Calculated properties

## AlTiNi2 (Fm-3m, #225)
r2SCAN results
V/N: 12.5 Å³/atom

## HgPSeS2 (P-1, #2)
rev-vdW-DF2 results
V/N: 23.8 Å³/atom

## Al2TeS4 (P42/mnm)
r²SCAN+rVV10 results
V/N: 24.0 Å³/atom

## Sn2Zn2La (I4/mmm, #139)
r2SCAN results
V/N: 23.5 Å³/atom

## PbBaBr3Cl (Pmc2_1, #26)
r2SCAN results
V/N: 31.6 Å³/atom

## VCaB4 (P6/mmm, #191)
PBEsol results
V/N: 9.5 Å³/atom

## Ca3Hf2Ta2O12 (Pn-3)
r2SCAN results
V/N: 13.1 Å³/atom

## LaGaSi (I41md)
r2SCAN results
V/N: 22.5 Å³/atom

## BiBr (C2/m)
r²SCAN+D4 results
V/N: 35.5 Å³/atom

## KLa2PaO6 (P-3m1)
r2SCAN results
V/N: 16.1 Å³/atom

## CsPd5GaTe2 (P4/mmm)
r²SCAN+rVV10 results
V/N: 22.1 Å³/atom

## Y2GeI2 (R-3m)
r²SCAN+rVV10 results
V/N: 32.4 Å³/atom

## Cd6K4As5 (I4/mmm, #139)
r2SCAN results
V/N: 27.4 Å³/atom

## AgGaGeS4 (silver gallium germanium sulfide) (I-4, #82)
r2SCAN results
V/N: 22.8 Å³/atom

## InBi2PSe3 (P3m1, #156)
rev-vdW-DF2 results
V/N: 26.9 Å³/atom

## LiN (Pmmm, #47)
r2SCAN results
V/N: 11.1 Å³/atom

## Hg2YLu (Fm-3m, #225)
PBE results
V/N: 25.2 Å³/atom

## MgF2 (magnesium difluoride) (C2/m, #12)
r²SCAN+rVV10 results
V/N: 13.1 Å³/atom
experiment: MgF2 (P42/mnm): volume 10.88 Å³/atom (diffraction)

## Re3SnAs3P3 (Fmm2)
r²SCAN+rVV10 results
V/N: 16.2 Å³/atom

## RhPdO2 (R-3m, #166)
r2SCAN results
V/N: 12.0 Å³/atom

## Rb2B4O7 (dirubidium tetraborate) (Fdd2, #43)
r²SCAN+rVV10 results
V/N: 12.9 Å³/atom
experiment: Rb2B4O7 (P-1): volume 12.80 Å³/atom (diffraction)

## ThHoSbO2 (I4mm, #107)
r2SCAN results
V/N: 19.6 Å³/atom

## MgB12C2 (Pm)
r2SCAN results
V/N: 7.9 Å³/atom

## Mg4SrP (Cmcm, #63)
r2SCAN results
V/N: 23.3 Å³/atom